DFT results

- ordered Ba0.5Ca0.5P2O6 [No. 14]: DFT (r2SCAN) elastic constant (C11) 94.4 GPa, elastic constant (C12) 17.4 GPa, elastic constant (C13) 23.4 GPa, elastic constant (C22) 61.9 GPa, elastic constant (C23) 36.6 GPa, elastic constant (C33) 70.9 GPa
- Ag4Au3 [No. 12]: DFT (r2SCAN) resistivity times mean free path along worst axis 13.3 ×10⁻¹⁶ Ω m²
- Zr5BSb3 [No. 193]: DFT (r2SCAN) plasma frequency 2.43 eV, rms Fermi velocity 3.86 ×10⁵ m/s, resistivity times mean free path 33.7 ×10⁻¹⁶ Ω m², lowest plasma frequency 2.25 eV, highest plasma frequency 2.75 eV, resistivity times mean free path along best axis 25.4 ×10⁻¹⁶ Ω m²
- Ni2TiSn [No. 194]: DFT (r2SCAN) energy of formation -0.4 eV/atom; vs experiment: Ni2TiSn (Fm-3m): formation enthalpy = -187 kJ/mol (298 K, direct reaction calorimetry)
- C8H12MnN10O2 [No. 9]: r²SCAN+rVV10 Neel temperature 5.5 K, mean field temperature 8.8 K, Curie Weiss temperature -8.8 K, magnon bandwidth 0.91 meV, fastest magnon speed 0.62 km/s, slowest magnon speed 0.31 km/s
- RbBeScSe3 [No. 63]: r²SCAN+rVV10 hole mass (along a) 0.21 m_e, hole mass (along c) 1.6 m_e, hole mass (along b) 4.8 m_e
- MAB phase Mn2AlB2: DFT (r2SCAN) resistivity times mean free path along worst axis 16.1 ×10⁻¹⁶ Ω m²
- K4Ru2H7P4O18 [No. 14]: DFT (r2SCAN) energy of formation -1.9 eV/atom
- V3Ru2 [No. 123]: DFT (r2SCAN) elastic constant (C11) 389 GPa, elastic constant (C12) 181 GPa, elastic constant (C13) 171 GPa, elastic constant (C33) 394 GPa, elastic constant (C44) 89.6 GPa, elastic constant (C66) 95.8 GPa
- NbVMo3 [No. 63]: DFT (r2SCAN) absorption of a small sphere in water (400 to 700 nm) 10 μm²/μm³, absorption of a small sphere in water (700 to 1350 nm) 3.6 μm²/μm³
- CuAuZn2 [Pmmn]: DFT (r2SCAN) mean Bader charge (Cu) 0.06 e, mean Bader charge (Au) -0.86 e, mean Bader charge (Zn) 0.40 e
- ScAl3Ge3 [R-3]: DFT (r2SCAN) quadrupole coupling size (Al) 1.83 MHz, highest NQR line (Al) 0.503 MHz, field gradient Vzz (Ge) 5.13 ×10²¹ V/m², field gradient's asymmetry (Ge) 0.80, quadrupole coupling size (Ge) 24.3 MHz, highest NQR line (Ge) 3.83 MHz
- W2Mo [No. 69]: DFT (r2SCAN) mean interband ε2 from 800 to 2500 nm 22
- Ba2Mn2Bi2O [No. 194]: r²SCAN+rVV10 shear modulus 27.2 GPa, Young's modulus 67.9 GPa, Poisson ratio 0.25, density 6.85 g/cm³, hydrostatic bulk modulus 44.4 GPa, universal anisotropy index 0.24
- Ba2Ge3Si [Fmmm]: DFT (r2SCAN) unscreened plasma energy of free electrons 3.23 eV, least unscreened plasma energy over polarisations 2.24 eV, lowest plasmon 11.46 eV, plasmonic quality −ε1/ε2 at 633 nm 0.06, sunlight absorbed by an opaque piece 47 %, daylight through a 10 nm film 35 %
- C16H12N6S4Zn [No. 2]: r²SCAN+rVV10 nearest neighbours (N–H) 1.01 Å, nearest neighbours (C–H) 1.08 Å, nearest neighbours (C–N) 1.18 Å, nearest neighbours (C–C) 1.39 Å, nearest neighbours (C–S) 1.60 Å, nearest neighbours (Zn–N) 1.93 Å